Computed values

* chromium antimonide (CrSb) (P63/mmc), at the lattice parameters of TiSb: r2SCAN+rVV10 net magnetic moment μ 1.57 μB per atom
* Co3NiCu3Zn (P-6m2), at 2 GPa: RPBE net magnetic moment μ 0.62 μB per atom
* WGd2BC (P42/mnm): PBE+U net magnetic moment μ 2.88 μB per atom
* BaRuO3 (Imma), on the lattice of SrRuO3: HSEsol net magnetic moment μ 0.43 μB per atom; vs observed: unstrained BaRuO3 (3C cubic perovskite, Pm-3m): saturation moment per atom = 0.16 μB
* Ti2Nb3CrN6 (P3m1), +2% uniaxial strain along [11-20]: DFT-PBE net magnetic moment μ 0.18 μB per atom
* NiMnB2P2 (Pm), ε_biax = -1.2% in the (010) plane: DFT-PBEsol net magnetic moment μ 0.31 μB per atom
* IrCo3 intermetallic (Pmm2): WC net magnetic moment μ 1.13 μB per atom
* MgCo6Ga6 (P6/mmm): SCAN (remark: doubtful) net magnetic moment μ 0.65 μB per atom